DFT results

HSE06 gives tetragonal MoPt2W (P4/mmm, no. 123) (remark: without LO-TO splitting) a top zone-centre optical mode of 227 cm-1.
PBEsol gives orthorhombic Ba4Pd4SeTe3 (Imm2, no. 44) ((010) in-plane biaxial strain of +2%) (remark: without LO-TO splitting) a top zone-centre optical mode of 152 cm-1.
HSE06 predicts that tetragonal CuO4Sr2 (I4/mmm, no. 139) (remark: without LO-TO splitting) has a top zone-centre optical mode of 533 cm-1.
MACE-MPA-0 (machine-learned potential) predicts that cubic Cr2MnZr (F-43m, no. 216) (in the TiCr2Mn lattice) (remark: without LO-TO splitting) has a top zone-centre optical mode of 259 cm-1.
HSE06 predicts that orthorhombic Ga2SiSnSr3 (Imm2, no. 44) (remark: without LO-TO splitting) has a top zone-centre optical mode of 274 cm-1.
r²SCAN gives monoclinic Pb5SnTe6 (C2/m, no. 12) (+2.25% biaxial strain in (100), no Poisson relaxation) (remark: without LO-TO splitting) a top zone-centre optical mode of 101 cm-1.
MACE-MPA-0 (machine-learned potential) predicts that tetragonal MgPt2SrTi (I-4m2, no. 119) (remark: without LO-TO splitting) has a top zone-centre optical mode of 290 cm-1.
r²SCAN predicts that Na2Ga2OSe3 (C2) (+0.5% uniaxial strain along [010]) (remark: without LO-TO splitting) has a top zone-centre optical mode of 624 cm-1.
r²SCAN gives rhombohedral BiInO3 (R3c, no. 161) (remark: without LO-TO splitting) a top zone-centre optical mode of 619 cm-1.
PET-OMAD-S (machine-learned potential) gives trigonal BGa5N6 (P3m1, no. 156) (remark: without LO-TO splitting) a top zone-centre optical mode of 1100 cm-1.
rVV10 gives monoclinic S2Se2SnZr (Pm, no. 6) (at 6 gigapascals) (remark: without LO-TO splitting) a top zone-centre optical mode of 321 cm-1.
PET-OMAD-S+D3(BJ) (machine-learned potential) gives rhombohedral Al4S2SeTe (R3m, no. 160) (remark: without LO-TO splitting) a top zone-centre optical mode of 463 cm-1.
HISS predicts that tetragonal Ga2MgSrZn (I-4m2, no. 119) ((110) in-plane biaxial strain of +1.5%) (remark: without LO-TO splitting) has a top zone-centre optical mode of 234 cm-1.
r²SCAN predicts that tetragonal F2Fe2OPb2S2 (I4/mmm, no. 139) (remark: doubtful: the run may have ended in a false, metastable or unconverged electronic or spin state; without LO-TO splitting) has a top zone-centre optical mode of 527 cm-1.
PBEsol predicts that Ba2ScBiO6 (R-3) (-2% biaxial strain in the (0001) plane) (remark: doubtful: the cell's symmetry or starting geometry may have kept it from a lower structure; without LO-TO splitting) has a top zone-centre optical mode of 738 cm-1.
PBEsol gives rhombohedral C3NbTa2W (R3m, no. 160) (remark: without LO-TO splitting) a top zone-centre optical mode of 696 cm-1.
PET-OMat-S (machine-learned potential) gives Fe5Ga (C2/m) (remark: without LO-TO splitting) a top zone-centre optical mode of 309 cm-1.
HSE06 predicts that tetragonal HgPdTa (P4/nmm, no. 129) (remark: without LO-TO splitting) has a top zone-centre optical mode of 204 cm-1.
optB88-vdW gives trigonal Ge6SiSn (P3m1, no. 156) (remark: without LO-TO splitting) a top zone-centre optical mode of 340 cm-1.
r²SCAN gives orthorhombic Au2GeSSe2 (Imm2, no. 44) (remark: without LO-TO splitting) a top zone-centre optical mode of 270 cm-1.
PET-OMat-S (machine-learned potential) predicts that monoclinic Ca3O4V (P2/c, no. 13) (remark: without LO-TO splitting) has a top zone-centre optical mode of 480 cm-1.
LDA predicts that monoclinic Ag2AuCl6Cs3 (C2/m, no. 12) (remark: without LO-TO splitting) has a top zone-centre optical mode of 360 cm-1.
LDA gives cubic Br2Pb (Fm-3m, no. 225) (remark: without LO-TO splitting) a top zone-centre optical mode of 121 cm-1.
PET-OMat-S (machine-learned potential) gives tetragonal InRh2Zn (P4/mmm, no. 123) ((110) in-plane biaxial strain of -2%) (remark: without LO-TO splitting) a top zone-centre optical mode of 223 cm-1.
SevenNet-l3i5 (machine-learned potential) gives cubic V4WZr (F-43m, no. 216) (at 9 gigapascals) (remark: without LO-TO splitting) a top zone-centre optical mode of 315 cm-1.
r²SCAN predicts that rhombohedral H2KNa (R3m, no. 160) (remark: without LO-TO splitting) has a top zone-centre optical mode of 909 cm-1.
PBEsol gives La3FeBi (R3m) (+2% biaxial strain in the (0001) plane) (remark: without LO-TO splitting) a top zone-centre optical mode of 122 cm-1.
PBEsol gives tetragonal In6ScY (P4/mmm, no. 123) (remark: without LO-TO splitting) a top zone-centre optical mode of 191 cm-1.
Measurements on unstrained AgInSe2 (I-42d) find a highest zone-centre phonon of 219 cm⁻¹ (single crystal, polarised far-infrared reflectivity at room temperature). GAM gives chalcopyrite AgInSe2 (I-42d, no. 122) (uniaxially strained by -1.5% along [110]) (remark: without LO-TO splitting) a top zone-centre optical mode of 178 cm-1.
r2SCAN+D3(BJ) predicts that monoclinic FOSr (C2/m, no. 12) (in the CaOF lattice) (remark: without LO-TO splitting) has a top zone-centre optical mode of 991 cm-1.
r²SCAN gives orthorhombic Ag2CdPbS2Se2 (Fmm2, no. 42) (applied [100]–[010] shear of +1.2%) (remark: without LO-TO splitting) a top zone-centre optical mode of 267 cm-1.
HSE06 predicts that TaPd2 (Immm) (-2.25% uniaxial strain along [001], other dimensions held) (remark: without LO-TO splitting) has a top zone-centre optical mode of 225 cm-1.